First-principles data

cubic CdF2 was studied in DFT (r2SCAN), where its theoretical smallest direct gap equals 4.020 eV. In experiments on it, the smallest direct gap is 8.7 eV.
A two-dimensional crystal of HfZrO3Te was studied in HSE06@PBE (remark: doubtful), where its electron affinity equals 3.68 eV.
Within TPSS, trigonal SnCd2SeTe2 (No. 164) (lattice fixed to that of SnGe2SeTe2) is found to have a density of states within about 0.2 eV of the Fermi level of 0.157 states/eV per atom.
orthorhombic GaB5As6 (No. 25) (uniaxially strained by -2% along [001]) was studied in DFT (PBEsol), where its volume equals 14.8 Å³ per atom.
Within PET-MAD-S 1.6 (machine-learned potential), tetragonal Ni6MgAlC2 (No. 123) (at 5 GPa) is found to have a volume of 10.4 Å³ per atom.
orthorhombic Cd2ZnSe3 (No. 44) (lattice fixed to that of Cd2ZnS3) was studied in DFT (r2SCAN), where its mean distance to the nearest neighbour equals 2.413 Å and its mean distance from the Se site to its 4 nearest neighbours equals 2.476 Å.
Within MACE-MPA-0 (machine-learned potential), orthorhombic AgFeF4 (No. 65) is found to have a bulk modulus of 51 GPa.
Within SevenNet-0 (machine-learned potential), tetragonal HfZr2N3 (No. 139) (uniaxially strained by -0.8% along [001]) is found to have an energy relative to the unstrained cell of 0.939 meV/atom and a uniaxial stress, positive in tension of -3.131 GPa.